{"compound": "Cs₈TeSe₃", "space_group": "No. 6", "method": "DFT-HSE06", "calculated smallest direct gap [eV]": 2.68}
{"compound": "GaInS₃", "space_group": "No. 169", "expt.": "band gap = 2.73 eV (imaging spectroscopic ellipsometry)", "method": "DFT-HSE06", "calculated smallest direct gap [eV]": 3.21}